According to DFT-PBEsol, ordered Mo₀.₅W₀.₅O₃ in P4mm, #99 (-2% (001) biaxial strain) has an atomic volume of 13.7 Å3/atom. At the r2SCAN+D4 level, GaSCl in Amm2, #38 shows an atomic volume of 25.9 Å3/atom. At the SevenNet-0 (machine-learned potential) level, Sc₅Rh₄Cu in P4/mmm, #123 shows an atomic volume of 17.1 Å3/atom. According to MACE-MPA-0 (machine-learned potential), Fe₅Mn₃ in I4/mmm, #139 has an atomic volume of 11.2 Å3/atom. At the MS-B86bl level, CoNiC₂ in Pm, #6 shows an atomic volume of 7.9 Å3/atom. At the DFT-PBEsol level, La₂Pt₈P in Amm2, #38 (uniaxial [100] strain of +2.4%) shows an atomic volume of 18.3 Å3/atom. At the r2SCAN+SOC level, Hf₂Sn in I4/mmm, #139 (+3% (001) biaxial strain) shows an atomic volume of 22.4 Å3/atom. At the DFT-PBEsol level, K₂BaSnI₆ in R3, #146 (2 GPa) shows an atomic volume of 41.4 Å3/atom. At the DFT-PBEsol level, Sc₅Pt₄Mg in P4/mmm, #123 shows an atomic volume of 18.1 Å3/atom. At the r2SCAN+rVV10 level, Ge₈SiC₇ in P3m1, #156 (2 GPa) shows an atomic volume of 13.2 Å3/atom. At the DFT-r2SCAN level, KHgPS₄ in I-4, #82 shows an atomic volume of 30.1 Å3/atom. At the DFT-PBEsol level, CaCrMnP₂ in I-4m2, #119 shows an atomic volume of 14.8 Å3/atom. At the DFT-r2SCAN level, Pb₃SeTe₂ in Cmmm, #65 (8 GPa) shows an atomic volume of 26.4 Å3/atom. According to r2SCAN+D3(BJ), C6H6AlIO2 in P-1 has an atomic volume of 12.1 Å3/atom. At the PET-OMAD-S+D3(BJ) (machine-learned potential) level, In₃GaSb₄Se₄Te₈ in Pm, #6 shows an atomic volume of 26.7 Å3/atom. At the DFT-r2SCAN level, cubic perovskite KMnCl₃ (2 GPa) shows an atomic volume of 23.8 Å3/atom. According to DFT-PBEsol, MgY₂O₄ in Cmce, #64 has an atomic volume of 12.1 Å3/atom. At the PET-OMAD-S (machine-learned potential) level, Au₂HgSiSeTe₃ in P1, #1 shows an atomic volume of 29.0 Å3/atom. According to DFT (LDA), Cd₂SnZnO₄ in Imm2, #44 (remark: doubtful: it relaxed to a cell whose proportions differ from the given one's by over 8%) has an atomic volume of 14.0 Å3/atom. According to DFT-r2SCAN, HfIr₅Al₄ in P4/mmm, #123 (uniaxial [001] strain of +2.25%) has an atomic volume of 14.3 Å3/atom. At the HSE12s+SOC level, Sc₄AsSe₃ in I4/mmm, #139 shows an atomic volume of 20.2 Å3/atom. At the DFT-r2SCAN level, Fe8Pt6CoPd in P-1 (at 15 GPa) shows an atomic volume of 12.8 Å3/atom. According to DFT-HSE06, Sr₂NiPd in P6₃/mmc, #194 has an atomic volume of 31.8 Å3/atom. At the DFT (LDA) level, LiGeBiTe₃ in P3m1, #156 shows an atomic volume of 27.1 Å3/atom. According to DFT-r2SCAN, Ag₃Cu₅ in P2/m, #10 (+1.5% (001) biaxial strain) has an atomic volume of 13.9 Å3/atom. At the DFT-PBEsol level, ordered Ga₀.₅Al₀.₅Sb in Cm, #8 shows an atomic volume of 29.0 Å3/atom. When UIr2 (Fd-3m) is measured, the volume is 17.64 Å³/atom (diffraction). According to DFT (LDA), UIr₂ in Fd-3m, #227 (remark: doubtful) has an atomic volume of 16.8 Å3/atom. According to LAK, ordered Ta₀.₅Nb₀.₅As in Pc, #7 has an atomic volume of 18.1 Å3/atom. At the CHGNet 0.3.0+D3(BJ) (machine-learned potential) level, bcc Ar shows an atomic volume of 37.7 Å3/atom. At the DFT-PBEsol level, Ta₂MoGe₂Si₄ in C2, #5 (9 GPa) shows an atomic volume of 13.9 Å3/atom. At the DFT-PBEsol level, SrIn₂SnO₆ in R-3, #148 (-0.5% (0001) biaxial strain) shows an atomic volume of 15.4 Å3/atom. According to DFT-r2SCAN, double perovskite Sr₂AlTaO₆ (+0.5% (110) biaxial strain) has an atomic volume of 11.9 Å3/atom.